Computed values

Li2CuGaF6 (C2/m)
functional: HSE
calculated direct band gap: 4.503 eV

BaCa2As2 (P-3m1), cell parameters taken from BaCa2P2
functional: EV93
calculated direct band gap: 1.751 eV

α-GaN, ε_[11-20] = +2.4%, uniaxial
functional: GW (G₀W₀@PBEsol)
remark: doubtful: the result may have an error that comes from the set-up or the analysis
calculated direct band gap: 2.905 eV
measured: unstrained GaN (P63mc): band gap = 3.4 eV (bulk)

Li2BaS2 (P-3m1)
functional: PBE0
calculated direct band gap: 4.855 eV

Li2TiF6 (P-31m)
functional: M05-2X
calculated direct band gap: 11.13 eV

Sn2TiO4 (P-3m1)
functional: HSE
calculated direct band gap: 2.878 eV
measured: Sn2TiO4 (P42/mbc): band gap = 1.5 eV (powder, surface photovoltage spectroscopy)

CaSrSi (F-43m)
functional: GGA-PBEsol
calculated direct band gap: 0.350 eV

BeS (P-3m1), -3% biaxial strain parallel to (0001), zero out-of-plane strain
functional: DD-PBE0
calculated direct band gap: 6.554 eV

Ca2Cu2PAs (P-6m2), +1.6% uniaxial strain along [1-100], other dimensions held
functional: HSE
calculated direct band gap: 1.338 eV
E_strain: 2.666 meV/atom
stress along the uniaxial loading direction (positive for tension): 2.695 GPa

AuC2N3 (Cmcm), -2.4% biaxial strain in the (001) plane
functional: evGW@r2SCAN
calculated direct band gap: 4.571 eV

chalcopyrite ZnSnN2 (I-42d), P = 7.5 GPa
functional: r²SCAN
calculated direct band gap: 0.494 eV

ordered In0.5Al0.5BP2 (Pmm2), P = 5 GPa
functional: r2SCANh
calculated direct band gap: 1.106 eV

CsKS (P42/mmc), on the lattice of CsRbS
functional: mBJ
calculated direct band gap: 4.290 eV

BaSbO3 (R-3)
functional: BEEF-vdW
calculated direct band gap: 1.732 eV
measured: BaSbO3 (breathing-distorted cubic perovskite, Fm-3m): smallest direct gap = 2.54 eV (powder, 300 K, diffuse reflectance spectroscopy)

CsRb2MgBr5 (Immm), +0.75% equibiaxial strain in (100)
functional: GGA-PBEsol
calculated direct band gap: 3.796 eV

ordered Cd0.6Mg0.4Se0.4Te0.6 (R3m)
functional: HSE
calculated direct band gap: 1.371 eV